Computed values

TaPdCu4 [F-43m] by LDA => cell volume per atom 12 Å^3/atom
rhombohedral lanthanum chromite by PBEsol (remark: not the ground state) => E_f -2.8 eV per atom [experiment: LaCrO3 (Pnma): formation enthalpy -1536 kJ/mol (298.15 K, from solid-state cell emf measured at 875-1175 K)]